Computed values

TaNbO5 [Pm], +1.6% equibiaxial strain in (001) | DFT (r2SCAN) | lattice parameter a: 3.905 angstrom | lattice parameter b: 3.917 angstrom | unit-cell edge length c: 6.754 angstrom | density: 5.937 g/cm^3 | average distance from each atom to its closest neighbor: 1.944 angstrom | shortest Ta–X distance (X in the first shell): 1.930 angstrom
In2GaAlSb2As2 [Cm], -0.8% uniaxial strain along [001] | DFT (PBEsol) | volume: 28.3 Å^3/atom
TaNb2Ni2Al7 [Cm] | MACE-MPA-0 (machine-learned potential) | softest optical mode frequency at q = 0 (negative if unstable): 92.53 cm^-1
YClAt2 [R3m], on the lattice of LaClAt2 | HSE06+D3 | calculated Eg: 2.62 eV
Al3VO7 [R3m], lattice parameters set to Ga3VO7 values | hybrid DFT (HSE06) | average distance from each atom to its closest neighbor: 1.790 angstrom | average distance from the Al site to its 5 nearest neighbors: 1.920 angstrom
K2Cr2B2O7 [P1] | PBE+U | volume: 15.2 Å^3/atom
La4SeS3O4 [Cm], at a pressure of 6 GPa | PBEsol+D3 | calculated direct band gap: 1.780 eV
rhombohedral BiFeO3 [R3c] | MACE-MPA-0+D3(BJ) (machine-learned potential) | volume: 12.8 Å^3/atom; vs lab value: volume = 12.36 Å³/atom (296 K, diffraction)
FeNiHf2O6 [R3] | SCAN (remark: doubtful: the run may have ended in a false, metastable or unconverged electronic or spin state) | maximum site-projected spin moment: 3.693 Bohr magnetons
Bi2YS4I [C2/m] | DFT (LDA) | calculated Eg: 1.23 eV
MgAl2O4 spinel, -1.5% biaxial strain in (110), no Poisson relaxation | TASK | effective mass of electrons: 0.43 m_0
MgInF5 [Immm] | hybrid DFT (HSE06) | calculated Eg: 6.11 eV
AuCoS2 [P63/mmc] | DFT (r2SCAN) | ΔHf: -0.46 eV/atom
C6H8N10O10 [P-1], +0.5% equibiaxial strain in (001) | rVV10 (remark: doubtful: the cell may not be fully relaxed) | directionally averaged hole effective mass (harmonic mean): 2.694 m_0 | strain energy Es: 0.154 meV atom⁻¹
TiCr2 [Fd-3m] | PET-OMAD-S (machine-learned potential) | volume: 13.0 Å^3/atom; vs lab value: TiCr2 (P63/mmc): volume = 14.05 Å³/atom (diffraction)
Pb6CdSnSe8 [P2/m] | DFT (r2SCAN) | volume: 28.4 Å^3/atom
C7H11NO5 [P-1], uniaxial strain ε = -1% along [010] | HSE06+D3(BJ) (remark: doubtful) | effective mass of electrons: 6.41 m_0
La2GeCl2 [R-3m], +0.8% equibiaxial strain in (0001) | HSE06+D3 | lattice parameter a: 4.391 angstrom | unit-cell edge length c: 28.32 angstrom | density: 4.437 g/cm^3 | average distance from each atom to its closest neighbor: 2.980 angstrom | shortest La–X distance (X in the first shell): 2.962 angstrom | first-shell La bond distance (max.): 3.056 angstrom
Na2AgTl3S6 [C2/m] | sX-LDA | calculated Eg: 0.87 eV
CaSc2Te4 [I422] | hybrid DFT (HSE06) | ΔHf: -1.28 eV/atom
Sr2RhCoN [P4/mmm] | hybrid DFT (HSE06) | mean density of states in a window of roughly ±0.2 eV centred on EF: 0.284 states/eV per atom | near-EF spin polarization: -4.16 % | maximum site-projected spin moment: 1.944 Bohr magnetons
BiTlF6 [Fm-3m] | hybrid DFT (HSE06) | effective mass of electrons: 0.42 m_0
HfCoNiSi3 [R3m] | PET-OMat-S (machine-learned potential) | C44: 45.48 GPa | Hill-averaged Poisson ratio: 0.337 | aggregate compressional wave velocity VP: 5.547 km s⁻¹ | isotropic aggregate VS: 2.753 km s⁻¹ | θD from elastic constants: 376.3 K
Pd2Te3 [R-3] | MS-PBEl | ΔHf: -0.40 eV/atom
hcp Mg [P6_3/mmc], +3% equibiaxial strain in (0001) | TPSS (remark: doubtful: the k-mesh, or the interpolation on it, may be too coarse) | volume: 23.8 Å^3/atom; vs lab value: unstrained Mg (P63/mmc): volume = 23.24 Å³/atom (diffraction)
CrPTe3 [C2/m], +2% biaxial strain in the (001) plane, other dimensions held | DFT (LDA) | magnetic moment per atom: 0.54 μB per atom
In4AlP2Sb3 [C2], +1.8% shear strain between [001] and [010] | DFT (PBEsol) (remark: doubtful: the gap is so narrow that the bands may be inverted) | effective mass of electrons: 0.03 m_0
Ba2AuN [R-3m] | MACE-MPA-0 (machine-learned potential) | volume: 29.0 Å^3/atom
BaNbS3 [Pm-3m] | DFT (PBEsol) | volume: 22.4 Å^3/atom
WCo5 [Cmmm], +2.4% equibiaxial strain in (001) | DFT (PBEsol) (remark: doubtful) | strain energy Es: 10.89 meV atom⁻¹
Co2FeAl [Fm-3m], +2.4% biaxial strain in the (110) plane | DFT (r2SCAN) | volume: 11.7 Å^3/atom
C12H12N2Te2 [P-1] | rVV10 | calculated Eg: 1.11 eV